First-principles data

Crystal & Space group & Theory & Result & experiment \\
\hline
tetragonal Sr$_{2}$Pd$_{4}$AuSb$_{3}$ & P$\bar{4}$m2, no. 115 & r2SCAN meta-GGA & states at the Fermi level per eV per atom of its element (Sr 4d) 0.35; states at the Fermi level per eV per atom of its element (Pd 4d) 0.31; states at the Fermi level per eV per atom of its element (Au 5d) 0.094; states at the Fermi level per eV per atom of its element (Sb 5s) 0.044; states at the Fermi level per eV per atom of its element (Sb 5p) 0.55 & - \\
sillimanite (Al$_{2}$SiO$_{5}$) & Pnma, no. 62 & HSE06 hybrid DFT & calculated band gap 7.07 eV & band gap 9.1 eV (single crystal, XPS valence edge plus core-level electron energy loss onset) \\
rhombohedral Y$_{2}$Ir$_{5}$B$_{2}$ & R$\bar{3}$m, no. 166 & r2SCAN meta-GGA & reflectance (450 nm) 54 %; reflectance (550 nm) 59 %; reflectance (633 nm) 57 %; reflectance (650 nm) 56 % & - \\
monoclinic Sr$_{2}$AgGe$_{2}$ & C2/m, no. 12 & r2SCAN meta-GGA & elastic constant (C11) 67.3 GPa; elastic constant (C12) 31.9 GPa; elastic constant (C13) 17.7 GPa; elastic constant (C22) 93.2 GPa; elastic constant (C23) 30.8 GPa; elastic constant (C33) 82.5 GPa & - \\
monoclinic RbCeP$_{2}$S$_{6}$ & P2$_{1}$/c, no. 14 & r²SCAN+rVV10 & electrons per atom (filled shells, S 3p) 4.6; band centre from the valence band top (filled shells, S 3p) -3.06 eV & - \\
CsNaAgF6 & C2 & r2SCAN meta-GGA & magnetic moment 0.11 μB per atom & - \\
rhombohedral PbNi$_{2}$GeO$_{6}$ & R3, no. 146 & r²SCAN+U & electrons per atom (filled shells, Pb 6s) 1.0; band centre from the valence band top (filled shells, Pb 6s) -7.53 eV; electrons per atom (filled shells, Pb 6p) 0.9; band centre from the valence band top (filled shells, Pb 6p) -4.45 eV; electrons per atom (filled shells, Ni 3d) 8.2; band centre from the valence band top (filled shells, Ni 3d) -2.47 eV & - \\
monoclinic C$_{14}$H$_{12}$N$_{2}$NiO$_{2}$ & P2$_{1}$/c, no. 14 & r²SCAN+rVV10 shifted to the HSE06 gap & onset of direct absorption at 1 per μm 3.00 eV; calculated onset above band gap 0.03 eV; onset of direct absorption at 10 per μm 3.27 eV; direct absorption at 589 nm 0.00 per μm; efficiency of an ideal solar cell 0.5 μm thick by direct absorption 4.1 % & - \\
orthorhombic YU$_{2}$O$_{6}$ & Imm2, no. 44 & r²SCAN+U shifted to the HSE06 gap & refractive index at 589 nm (along a) 1.95; refractive index at 589 nm (along b) 1.94; refractive index at 589 nm (along c) 2.25 & - \\
tetragonal La$_{5}$Zn$_{2}$Te & I4/mcm, no. 140 & r2SCAN meta-GGA & shear modulus 18.5 GPa; Young's modulus 48.1 GPa; Poisson ratio 0.30; density 6.43 g/cm³; hydrostatic bulk modulus 39.9 GPa; universal anisotropy index 0.20 & - \\
tetragonal LaTiMnGe$_{2}$ & I$\bar{4}$m2, no. 119 & r2SCAN meta-GGA & elastic constant (C11) 151 GPa; elastic constant (C12) 52.0 GPa; elastic constant (C13) 55.9 GPa; elastic constant (C33) 142 GPa; elastic constant (C44) 66.6 GPa; elastic constant (C66) 53.0 GPa & - \\
monoclinic Pt$_{3}$BBi & C2/m, no. 12 & r2SCAN meta-GGA & resistivity times mean free path along worst axis 16.8 ×10⁻¹⁶ Ω m² & - \\